Calculated properties

Compound, Space group, Method, Result, experiment
C₅H₁₁N, No. 14, r2SCAN+rVV10, average volume per atom 7.5 Å³ per atom, "volume = 8.03 Å³/atom (150 K, diffraction)"
Sr2CrTaO6, I4/m, PBE, total magnetic moment per atom 0.00 μB/atom, -
CaMo₆Se₂S₆, No. 148, r2SCAN, formation energy from the elements -0.95 eV per atom, -
Ti₅SnC₃S, No. 160, r2SCAN, total magnetic moment per atom 0.00 μB/atom, -